PBE+U gives rhombohedral Pb₃NiRhO₆ (R3̄c) a magnetization M of 0.09 Bohr magnetons per atom.
DFT-LDA predicts that tetragonal RuCuAl₂ (P4/mmm) has a volume per atom of 12.8 Å³/atom.
GGA-PBEsol predicts that monoclinic Ta₂Nb₂V₂C₅N (Pm) (-2% (001) biaxial strain) has a calculated band gap E_g of 0.00 eV.
r2SCANh predicts that triclinic vanadyl arsenate (VAsO₅) (P1̄) (+3% (001) biaxial strain) has a calculated E_g^dir of 2.345 eV.
PET-OMat-S (machine-learned potential) predicts that monoclinic H₂PbRu₂As₂O₁₀ (C2/m) (remark: not the ground state) has a bulk modulus of 86 GPa.
GGA-PBE gives monoclinic ordered Sn₀.₅Ge₀.₂₅Si₀.₂₅O₂ (P2/m) (+2.25% (001) biaxial strain) a directionally averaged hole effective mass (harmonic mean) of 2.027 m_0, a strain energy per atom of 10.48 meV/atom and a direction-averaged in-plane stress σ_ip (positive for tension) of 6.947 GPa.
GGA-PBE predicts that orthorhombic ordered Ge₀.₅Si₂.₅C (Pmm2) (+1% (001) biaxial strain) has a volume per atom of 15.4 Å³/atom.
GGA-PBEsol gives tetragonal NaRhGe₃ (I4mm) a formation energy of -0.23 eV per atom.
AM05 gives monoclinic ordered LiTa₀.₅Nb₀.₅O₃ (C2) (remark: doubtful) a directionally averaged hole effective mass (harmonic mean) of 1.415 m_0.
PBE+D3 predicts that orthorhombic ordered InP₀.₅As₀.₅ (Pca2₁) has a volume per atom of 25.4 Å³/atom.
PBE+D3(BJ) gives rhombohedral niobium diselenide (NbSe₂) (R3m) (same cell size and shape as NbS₂) a mean NN distance of 2.551 Å and a Se-site bond length averaged over the 3 nearest neighbours of 2.553 Å.
PET-MAD-S 1.6 (machine-learned potential) gives tetragonal molybdenum monoboride (under uniaxial strain of +3% in the [100] direction) a volume per atom of 10.4 Å³/atom. Experiment gives unstrained MoB (I41/amd) a volume of 10.23 Å³/atom (diffraction).
GGA-PBEsol predicts that cubic SrZrO3 (Pm-3m) has a bulk modulus of 165 GPa. In experiments on SrZrO3 (Pnma), the bulk modulus is 157 GPa (powder, quoted from McKnight et al. and Knight and Bull).
MACE-MPA-0 (machine-learned potential) predicts that rhombohedral GaIn₆P₇ (R3m) has a volume per atom of 25.9 Å³/atom.
DFT-LDA gives rhombohedral GeTi₃O₈ (R3m) (+2.4% (0001) biaxial strain) a calculated E_g^dir of 3.452 eV.
GGA-PBE predicts that trigonal MnTiP₂ (P3̄m1) has a calculated band gap E_g of 0.00 eV.